Calculated properties

Sn3SeTe2 (P-3m1, No. 164), -0.5% uniaxial strain parallel to [0001] by r²SCAN -> frequency of the lowest Γ-point optical mode (negative values denote imaginary frequencies) -58.99 cm⁻¹
LiCd2InSe4 (I-42m) by evGW@r2SCAN -> computed smallest direct gap 2.511 eV
HfSbTe4 (C2/m, No. 12) by rev-vdW-DF2 -> V/N 31.4 Å³/atom
Tl2TeO4 (I4/mmm, No. 139) by r²SCAN -> CBM effective mass 0.81 mₑ
Ti4NbW3Cu4 (P-1, No. 2), P = 10 GPa by GGA-PBEsol -> D(E) averaged from about 0.4 eV below to about 0.4 eV above E_F 0.631 states/eV per atom
Os2B3 (P63/mmc, No. 194) by HSE -> C44 241.7 GPa, ν_VRH 0.241, longitudinal sound velocity v_l (polycrystalline) 6.842 km s⁻¹, transverse acoustic velocity v_T in polycrystalline form 3.996 km s⁻¹, Debye temperature from elastic constants 624.5 K
VNi2Te6 (C2/m, No. 12), P = 3 GPa by rVV10 -> unit cell dimension a 12.18 angstrom, unit-cell edge length b 3.728 angstrom, lattice parameter c 10.61 angstrom, volumetric mass density 7.069 g cm⁻³, mean distance to the closest neighbouring atom 2.603 angstrom, smallest first-neighbour distance of tellurium 2.569 angstrom
C8H4N2 (P21/c, No. 14) by rVV10 -> V/N 10.9 Å³/atom [measured: volume 11.77 Å³/atom (293 K, diffraction)]
B2 MgLa (Pm-3m, No. 221) by r²SCAN -> C44 37.16 GPa, ν_VRH 0.251
VMo3S7Se (Cm, No. 8), -3% uniaxial strain parallel to [001] by GFN1-xTB (tight binding) -> D(E) averaged from about 0.4 eV below to about 0.4 eV above E_F 0.552 states/eV per atom
C22H17N (C2, No. 5), P = 4 GPa by MS-B86bl -> computed band-gap energy 2.85 eV
Sr2ZrO2Se2 (I4/mmm) by SevenNet-0 (machine-learned potential) -> C44 15.40 GPa, ν_VRH 0.288, longitudinal sound velocity v_l (polycrystalline) 4.603 km s⁻¹, transverse acoustic velocity v_T in polycrystalline form 2.511 km s⁻¹, Debye temperature from elastic constants 302.7 K
GaVO4 (Cmcm, No. 63) by MACE-MPA-0 (machine-learned potential) -> frequency of the lowest Γ-point optical mode (negative values denote imaginary frequencies) 135.0 cm⁻¹
CuSc2AlO5 (P3m1, No. 156) by rev-vdW-DF2 -> formation enthalpy -2.74 eV atom⁻¹
MnCO3 (P2/c, No. 13), spin-parallel state by r²SCAN -> V/N 10.7 Å³/atom [measured: MnCO3 (R-3c): volume 10.32 Å³/atom (diffraction)]
SrTa2As2O11 (Cm, No. 8), in the SrTa2V2O11 lattice by r²SCAN (remark: doubtful) -> m_h* (harmonic average over directions) 4.502 mₑ
FeSi-type RuGe, -0.75% uniaxial strain parallel to [001] by r²SCAN -> volumetric mass density 10.09 g cm⁻³, mean distance to the closest neighbouring atom 2.450 angstrom, smallest first-neighbour distance of ruthenium 2.450 angstrom, longest Ru bond length in the first coordination shell 2.976 angstrom, average transverse strain 0.284 %
K2PbI4 (Imma, No. 74) by PET-OMat-S (machine-learned potential) (remark: without LO-TO splitting) -> highest phonon wavenumber at q = 0 (without LO–TO splitting) 150 cm⁻¹
SnTi3S8 (R-3m, No. 166) by GFN1-xTB (tight binding) (remark: doubtful: it relaxed to a cell whose proportions differ from the given one's by over 8%) -> frequency of the lowest Γ-point optical mode (negative values denote imaginary frequencies) 63.43 cm⁻¹
Ba2Cu2PAs (P-6m2, No. 187), -3% isotropic strain within the (10-10) plane by GGA-PBEsol -> V/N 22.4 Å³/atom
InTlF6 (R-3) by TM (remark: doubtful: it includes the strain energy of another functional's geometry) -> formation enthalpy -2.24 eV atom⁻¹
Hf2RuPdP2 (P-4m2) by DFT-LDA -> m_h* (harmonic average over directions) 0.614 mₑ
MgIn2SiN4 (I-42m, No. 121) by GGA-PBEsol -> Debye temperature from elastic constants 518.5 K
TbPtAs (F-43m, No. 216) by optPBE-vdW -> computed band-gap energy 0.00 eV